Formula & Symmetry & Case & lab value & Theory & Remark & Result \\
\hline
monoclinic silver manganese fluoride AgMnF₄ & P2₁/c & - & - & DFT-HSE06 & - & calculated smallest direct band-gap energy E$_g$,dir 3.14 eV \\
Al$_4$Tb & Imma, No. 74 & - & Al4Tb (phase not stated): density = 4.661 g/cm³ (X-ray density) & DFT-r2SCAN & - & density 4.71 g/cm^3; energy above the convex hull of competing phases 14 meV per atom; N(E$_F$) 0.25 per eV per atom \\
Zr$_2$Te$_3$ & R$\bar{3}$, No. 148 & - & - & DFT-r2SCAN & - & magnetic moment 0.00 Bohr magnetons per atom \\
TaSnS$_2$ & P6$_3$/mmc, No. 194 & - & volume = 20.49 Å³/atom (diffraction) & r2SCAN+rVV10 & - & volume per atom 20.7 Å^3/atom \\
Ti$_7$LiN$_8$ & Pmmm, No. 47 & - & - & DFT-r2SCAN & - & shear modulus of elasticity 196 GPa; E-modulus 474 GPa \\
VBaN$_2$ & P4/nmm, No. 129 & - & - & DFT-r2SCAN & - & bulk modulus 105 GPa \\
MgHf3N4 & I4/mmm & (001) surface & - & DFT-r2SCAN & - & E$_{surf}$ 1.57 J m-2 \\
Pd$_5$Se$_4$ & P2$_1$/c, No. 14 & - & - & DFT-r2SCAN & - & bulk modulus 110 GPa \\
RhMn$_2$Te$_6$ & P$\bar{3}$1m, No. 162 & - & - & r2SCAN+rVV10 & - & volume per atom 25.7 Å^3/atom \\
Ga$_3$Ag$_6$Mg$_2$ & P$\bar{1}$, No. 2 & (10$\bar{1}$) slab & - & DFT-r2SCAN & perhaps lowered by a distortion & E$_{surf}$ 0.91 J m-2 \\
Tc$_2$N & P6$_3$/mmc, No. 194 & - & - & DFT-r2SCAN & - & shear modulus of elasticity 181 GPa; E-modulus 466 GPa \\
Bi2Ge2Te5 & P-3m1 & - & - & HSE06+D3 & - & calculated energy gap 0.61 eV \\
Ir$_2$Sr$_{13}$ & P$\bar{1}$, No. 2 & (100) slab & - & DFT-r2SCAN & - & workfunction 2.51 eV \\
P$_4$S$_6$ & P2$_1$/m, No. 11 & - & - & r2SCAN+rVV10 & - & volume per atom 23.4 Å^3/atom \\
IrCaO$_3$ & Cmcm, No. 63 & (011) slab & - & DFT-r2SCAN & - & E$_{surf}$ 1.31 J m-2 \\
Ga$_2$CuAsTe$_2$ & I$\bar{4}$m2, No. 119 & - & - & the study of doping limits (r2SCAN, against HSE06's band edges) & - & n-type pinning energy below the CBM 0.24 eV; p-type Fermi-level pinning energy above the valence-band maximum -0.31 eV \\
Au$_3$Ba$_6$Sb & P2$_1$/m, No. 11 & - & - & DFT-r2SCAN & - & density 6.01 g/cm^3; energy above the convex hull of competing phases 41 meV per atom; energy of cohesion 3.29 eV atom⁻¹; N(E$_F$) 0.59 per eV per atom \\
Ga$_2$Ca$_3$O$_6$ & I4/mmm, No. 139 & - & - & HSE06 (on a learned potential's structures, which DFT didn't relax again where its forces were small, with any size correction from that potential's own relaxations, and in HSE06's lattice) & here with no correction for the supercell's size & HSE06 migration barrier of interstitial Cu along the lowest-energy path 0.321 eV \\
Zn$_2$Ni$_5$Si & Cmmm, No. 65 & - & - & DFT-r2SCAN & - & bulk modulus 196 GPa \\
Ga$_2$Ag$_9$Sr & I4$_1$/amd, No. 141 & - & - & DFT-r2SCAN & - & calculated energy gap 0.00 eV \\
Li$_4$F$_3$ & R$\bar{3}$m, No. 166 & - & - & r2SCAN+D4 & - & density 2.11 g/cm^3; energy above the convex hull of competing phases 56 meV per atom; N(E$_F$) 0.05 per eV per atom \\
Y5HfN6 & C2/m & - & - & DFT-r2SCAN & - & formation energy -1.98 eV atom⁻¹ \\
GaAgCa$_2$Te$_4$ & I$\bar{4}$2m, No. 121 & - & - & r2SCAN+rVV10 & - & volume per atom 36.6 Å^3/atom \\
Mg3ZnTe4 & Pmm2 & - & - & DD-r2SCANH with spin-orbit coupling & - & bandgap difference (lowest direct − fundamental, DD-r2SCANH) 0.00 eV \\